First-principles data

formula & symmetry & case & theory & remark & result & lab value \\
\hline
MgBe2ZnS4 & P-42m & (001) in-plane biaxial strain of -1% & hybrid DFT (HSE06) & - & theoretical energy band gap 4.15 eV & - \\
MoPAs & C2/m & - & hybrid DFT (HSE06) & - & theoretical energy band gap 0.00 eV & - \\
Pb4CdS3Se2 & I4mm & - & hybrid DFT (HSE06) & - & theoretical E_g (direct) 1.076 eV & - \\
Sc2InY2N5 & C2/m & - & optB88-vdW & - & theoretical E_g (direct) 1.261 eV & - \\
Ti2PtS4Se2 & P3m1 & at the lattice parameters of Hf2PtS4Se2 & rVV10 & - & lowest Γ-point phonon frequency excluding acoustic modes (imaginary reported as negative) -66.72 cm-1 & - \\
Ba2AlSi3 & Imm2 & on the lattice of Ca2AlSi3 & BEEF-vdW & - & density of states within about 0.2 eV of the Fermi energy 0.462 states/eV per atom & - \\
La2ZnO4 & I4/mmm & - & PET-OMat-S (machine-learned potential) & without LO-TO splitting & highest phonon wavenumber at q = 0 (without LO–TO splitting) 466 cm-1 & - \\
Na2Sn2O5 & C2/m & - & DFT (r2SCAN) & - & density ρ 4.151 g cm⁻³; average nearest-neighbor distance ⟨d_NN⟩ 2.020 angstrom; cell length a 12.34 angstrom; length of lattice vector b 3.727 angstrom; cell parameter along the c axis 6.346 angstrom; β (conventional cell) 94.80 deg & - \\
CdCN2 & R-3m & - & PET-OMat-S (machine-learned potential) & - & lattice thermal conductivity (κ_xx + κ_yy + κ_zz)/3 at 300 K 3.949 W/m-K; in-plane (⊥ c) lattice thermal conductivity at 300 K 3.493 W/m-K; κ_L along the c axis at 300 K 4.861 W/m-K; Tr(κ_L)/3 at 300 K with zero isotopic mass variance 3.967 W/m-K & - \\
Ca3AsBrCl2 & P4/mmm & - & PET-OMAD-S (machine-learned potential) & - & arithmetic mean of the Voigt and Reuss shear moduli 25.63 GPa; Hill-averaged Young's modulus 63.09 GPa; second-order elastic constant C11 91.38 GPa; second-order elastic constant C12 10.61 GPa; second-order elastic constant C13 12.67 GPa; second-order elastic constant C33 96.95 GPa & - \\
ScNbO4 & C2/c & on the lattice of LuNbO4 & vdW-DF2 & - & theoretical E_g (direct) 3.328 eV & unstrained ScNbO4 (monoclinic wolframite-type, P2/c): band gap 4.8 eV (powder, UV-vis diffuse reflectance) \\
CdAlSbS & R3m & - & MGGAC & - & m_h* (harmonic average over directions) 0.299 m0 & - \\
Heusler TiAu2In & - & - & PET-OMAD-S (machine-learned potential) & - & B_0 133 GPa & - \\
Zn2CdHgS3Se & Amm2 & - & Stillinger-Weber (force field) & - & arithmetic mean of the Voigt and Reuss shear moduli 29.59 GPa; Hill-averaged Young's modulus 77.72 GPa; max. Γ phonon freq. (computed cell) 431.4 cm-1; mixing enthalpy with respect to Amm2 Cd3HgS3Se and Amm2 Zn3HgS3Se 10.89 meV per atom; ν_H 0.313; longitudinal wave speed c_L in a polycrystal 4.418 km s⁻¹ & - \\
Cd5Sn3Se8 & R-3m & - & DFT (r2SCAN) & - & average volume per atom 24.6 Å³/atom & - \\
InGa3Te3Se & P3m1 & (0001) in-plane biaxial strain of +1.5% & DFT (LDA) & - & strain energy per atom 3.515 meV per atom; mean biaxial stress (tension positive) 1.288 GPa & - \\
AlBP2 & P-4m2 & [110] axis strained uniaxially by -0.5% & r2SCAN0 & - & theoretical energy band gap 2.15 eV & - \\
Sb3S2 & I4/mmm & - & hybrid DFT (HSE06) & - & theoretical energy band gap 0.00 eV & - \\
ScLaO3 & C2/c & - & DFT (r2SCAN) & - & average volume per atom 13.3 Å³/atom & ScLaO3 (Pnma): volume 13.31 Å³/atom (diffraction) \\
SrY2Al9 & R-3m & on the lattice of LaY2Al9 & DFT (PBEsol) & - & bulk resistivity at room temperature 29.9 μΩ-cm & - \\
Zr2AgAl & P4/mmm & - & HISS & - & theoretical energy band gap 0.00 eV & - \\
YGaN2 & R3m & - & PET-OMat-S (machine-learned potential) & - & lowest Γ-point phonon frequency excluding acoustic modes (imaginary reported as negative) 39.15 cm-1 & - \\
beta-MoGe2 & I4/mmm & - & MS2 & - & average volume per atom 14.9 Å³/atom & MoGe2 (Pnma): volume 15.65 Å³/atom (diffraction) \\
L12 Au3Ni & - & - & DFT (r2SCAN) & - & lowest Γ-point phonon frequency excluding acoustic modes (imaginary reported as negative) 84.07 cm-1; electron-phonon coupling constant λ 0.167; electronic mean free path at T = 300 K 17.88 nm & - \\